DFT results

We ran DFT-PBEsol on monoclinic lithium cadmium indium selenide (LiCdInSe3) (Cm) (+2.4% (001) biaxial strain, out-of-plane dimension fixed) and found that its min. optical phonon freq. at Γ (imag. as negative) is 48.06 1/cm.

When orthorhombic Al4P2AsSb (Amm2) (+1.5% (001) biaxial strain, out-of-plane dimension fixed) is calculated with DFT-HSE06, the calculated direct band gap is 1.353 eV.

When tetragonal gallium aluminum nitride (GaAl2N3) (I4/mmm) (under 20 GPa pressure) is calculated with DFT-HSE06, the calculated direct band gap is 5.714 eV. Experiment gives GaAl2N3 (alloy, P63mc) a band gap of 4.87 eV (film, optical transmittance and reflectance).

We ran DFT-r2SCAN on monoclinic Y2TeSeF2 (C2/m) (biaxially strained by -0.5% in the (010) plane) and found that its longest Y bond length in the first coordination shell is 2.998 Å and its εzz (z normal to the (010) plane) is 0.383 %.

When Ti2AlN (P63/mmc) (+3.38% shear strain between [0001] and [11-20]) is calculated with HSE12s, the calculated Eg is 0.00 eV. Experiment gives unstrained Ti2AlN (MAX phase, P63/mmc) a band gap of 0 eV (a metal, no gap).

When orthorhombic RbLiH2I4 (I222) is calculated with DFT-HSE06, the calculated Eg is 4.70 eV.

When VSe2 (P63/mmc) (on the lattice of VS2) is calculated with r2SCAN+D3(BJ), the ⟨dNN⟩ is 2.430 Å and the mean bond length between the Se site and its 3 nearest neighbours is 2.430 Å.

When monoclinic MgZn3S2Se2 (C2) is calculated with DFT (LDA), the heat of formation is -0.92 eV atom⁻¹.

When rhombohedral Mg3ZnSi2S8 (R-3m) is calculated with DFT-PBEsol, the volume per atom is 18.3 Å³ per atom.

When tetragonal intermetallic FePb2 (P42/mnm) is calculated with DFT-PBEsol (remark: not the ground state), the bulk modulus B is 34 GPa.

When hexagonal Ti2GeN (P63/mmc) is calculated with AM05, the electronic density of states near the Fermi level (within about 0.2 eV) is 0.497 states/eV per atom.

We ran HSEsol on tetragonal cadmium gallate (P-42m) and found that its calculated direct band gap is 3.023 eV. When CdGa2O4 (Fd-3m) is measured, the band gap is 3.5 eV (powder, diffuse reflectance).

We ran DFT-r2SCAN on hexagonal titanium zirconium tin carbide (TiZrSnC) (P-6m2) and found that its electronic density of states near the Fermi level (within about 0.2 eV) is 0.422 states/eV per atom.

We ran DFT-PBEsol on trigonal Al2BP2As (P3m1) (+1% (0001) biaxial strain, out-of-plane dimension fixed) and found that its energy difference ΔE with respect to the unstrained lattice is 2.398 meV/atom and its average in-plane normal stress (+ tensile, − compressive) is 2.101 GPa.

When tetragonal intermetallic Co2RuAl3 (P4/mmm) is calculated with PBEsol+DMFT, the calculated Eg is 0.00 eV.

When tetragonal cesium lithium manganese telluride (CsLiMnTe2) (I-4m2) (biaxially strained by +0.8% in the (001) plane) is calculated with LDA+U+SOC (remark: not the ground state), the highest spin moment of any atom is 4.525 μB and the largest magnitude of the atomic orbital moment μL is 0.018 μB.

We ran DFT-HSE06 on rhombohedral sodium magnesium mercury fluoride (Na2MgHgF6) (R3) (-0.5% [1-100] uniaxial strain) and found that its calculated direct band gap is 5.090 eV.

When HfAuAl (F-43m) is calculated with WC, the heat of formation is -0.56 eV atom⁻¹.

When orthorhombic magnesium lead tin telluride (MgPb2Sn2Te5) (Imm2) is calculated with DFT-r2SCAN, the volume per atom is 32.3 Å³ per atom.

We ran SG4 on rhombohedral titanium zirconium carbide (TiZrC) (R-3m) and found that its electronic density of states near the Fermi level (within about 0.2 eV) is 0.547 states/eV per atom.

We ran DSH on rhombohedral rubidium yttrium bromide (Rb3YBr6) (R-3) and found that its calculated Eg is 7.66 eV.

We ran DFT-PBEsol on orthorhombic Ga3AlP2Sb2 (Cmm2) (remark: without LO-TO splitting) and found that its top zone-centre optical mode is 388 1/cm.

When orthorhombic strontium orthostannate (Cmce) is calculated with DFT-r2SCAN, the volume per atom is 14.9 Å³ per atom.

When InGa3SbAs3 (Pm) is calculated with DFT-r2SCAN, the min. optical phonon freq. at Γ (imag. as negative) is 28.49 1/cm.